Computed values

Mo5B2Si T2 phase by DFT-LDA => average volume per atom 12 Å³ per atom; vs lab value: volume 12.46 Å³/atom (diffraction)
Sb2TiAlO6 (I4/m), at a pressure of 12 GPa by GGA-PBEsol => computed band gap E_g 0.0 eV
GaAlO3 (Cm) by SCAN => average volume per atom 14 Å³ per atom
GaN, +1% isotropic strain within the (0001) plane by Stillinger-Weber (force field) (remark: without LO-TO splitting) => top zone-centre optical mode 857 cm^-1; vs lab value: unstrained GaN (P63mc): highest zone-centre phonon 692 cm⁻¹ (300 K, inelastic x-ray scattering)